Calculated properties

1. hexagonal TaNbN2 [P-6m2], substitutional bismuth on the tantalum site (BiTa), 1 of 9 replaced: PBEsol density of states within about 0.4 eV of the Fermi level 0.208 states/eV per atom
2. trigonal TiSnTe4 [P3m1], substitutional gallium on the tin site (GaSn), 1 of 4 replaced: rev-vdW-DF2 (remark: doubtful: it includes the strain energy of another functional's geometry) substitution energy -0.14 eV
3. YSc2In2N5 [Immm]: PBEsol (remark: without LO-TO splitting) top optical phonon 606 cm-1
4. hexagonal MgScPtSi(10-10) surface [P6_3mc], thickness t = 7.5 Å: MACE-MPA-0 (machine-learned potential) surface energy 1.40 J/m2
5. Co2NiSi6 [P-3m1], (10-10) surface, 13.2 Å film: PBE work function 4.86 eV
6. orthorhombic PbI2 [Cmce], 2D form, layer number N = 1: LDA hole mass (harmonic mean over directions) 1.278 m_e
7. BP, substitutional germanium on the boron site (GeB) in a sheet, 1 of 16 replaced: PBE substitution energy 1.76 eV
8. SnGe3Si2N8 [Pm], neutral Ge vacancy (site 3 of 3), 28-atom cell, from the pure elements: PET-OMat-S (machine-learned potential) defect formation energy 8.58 eV
9. In2Ga2AlAs5 [Cm], (010) surface, 6.1 Å film: HSE06@PBE computed band gap 0.85 eV
10. In4SeS3 [Pm-3m]: PET-MAD-S 1.6 (machine-learned potential) (remark: doubtful: the cell and its end members may not have kept one structure) energy of mixing from InSe and InS in the Fm-3m structure 8.644 meV/atom
11. cubic AlN(110) surface [F-43m], thickness t = 7.8 Å: HSE06 computed band gap 3.49 eV; vs lab value: bulk AlN (zincblende, F-43m): band gap 5.34 eV
12. m-ZrO2, substitutional niobium on the zirconium site (NbZr), dopant: Nb, 25%: PBE lattice constant a 5.154 Å, lattice constant b 5.208 Å, lattice constant c 5.365 Å, mean distance from the doped site to its 7 nearest neighbours 2.136 Å, change in volume per atom -1.777 %
13. monoclinic Ta3Co8Al [C2/m]: PBEsol volume 11.9 Å³/atom
14. GeCSi6 [R3], As substituting for Ge, 1 in 4: LDA (remark: doubtful) density of states within about 0.4 eV of the Fermi level 0.213 states/eV per atom
15. tetragonal HfTiN2 [P4/mmm]: PBEsol density of states within about 0.2 eV of the Fermi level 0.393 states/eV per atom, mean Fermi velocity 7.633 10⁵ m/s
16. monoclinic Li2AgCu2Cl5 [C2/m]: PBE transverse speed of sound in a polycrystal 1.404 km/s, elastic Debye temperature 168.4 K
17. CaF2 [Fm-3m], neutral F interstitial, 24-atom cell: PBEsol net spin moment of the cell 1 μB, largest spin moment on one atom 0.464 μB
18. orthorhombic MoP2(010) surface [Cmc2_1], thickness t = 16.7 Å: r²SCAN work function 4.85 eV
19. δ′-LiAl3 [Pm-3m], (111) surface, 11.6 Å film: PBEsol (remark: doubtful) density of states within about 0.2 eV of the Fermi level 0.403 states/eV per atom
20. Li3PS4 [I-42m], (100) surface, 5.5 Å film: r2SCAN+rVV10 electron affinity 2.88 eV
21. rhombohedral VTaC2 [R-3m], neutral tantalum vacancy (Vac_Ta), 28-atom cell, μi = μi(pure element): r2SCAN+rVV10 (remark: doubtful: it includes the strain energy of another functional's geometry) defect formation energy 4.26 eV
22. zinc-blende SiC, substitutional aluminum on the silicon site (AlSi), 1 of 27 replaced: PBE (remark: doubtful: it includes the strain energy of another functional's geometry) substitution energy 1.68 eV
23. thortveitite (Sc2Si2O7), (110) surface plane, thickness t = 15.4 Å: PBE ionization energy 7.16 eV
24. ReSSe [P-3m1]: PBE+D3(BJ) energy of formation -0.27 eV/atom
25. BSb, neutral boron vacancy (VB) in a sheet, B-rich case, periodic cell with 32 atoms: MACE-MPA-0 (machine-learned potential) defect formation energy 0.29 eV
26. Ti2CN [Pmmm], Zr substituting for Ti (next to 6 N), 4.17% Zr: PBEsol density of states within about 0.4 eV of the Fermi level 0.309 states/eV per atom
27. monoclinic Ge5SSeTe3(010) surface [Cm], thickness t = 4.1 Å: PBE mean distance to the nearest neighbour 2.631 Å, distance between the film's outermost nuclei 2.325 Å, shortest distance between two atoms 2.429 Å
28. wurtzite CdTe(11-20) surface [P6_3mc], thickness t = 14.0 Å: revPBE+D3(BJ) computed band gap 1.41 eV; vs lab value: CdTe (P63mc): band gap 1.47 eV (film, UV-Vis absorption)
29. orthorhombic TiIrO4(010) surface [Cmmm], thickness t = 12.9 Å: r²SCAN work function 6.07 eV
30. triclinic Ge2SnSiO8 [P1], neutral antisite silicon on the germanium sublattice (SiGe) (site 1 of 2), 36-atom cell, μi = μi(pure element): PBEsol (remark: doubtful) defect formation energy -3.52 eV
31. TiO2 [Pnma]: PBEsol computed band gap 3.13 eV; vs lab value: TiO2 (phase not stated): band gap 3.2 eV (pure)
32. orthorhombic LiC [Immm], neutral carbon self-interstitial (C_i), C-rich case, periodic cell with 32 atoms: revPBE+D3(BJ) (remark: doubtful: it includes the strain energy of another functional's geometry) defect formation energy 1.99 eV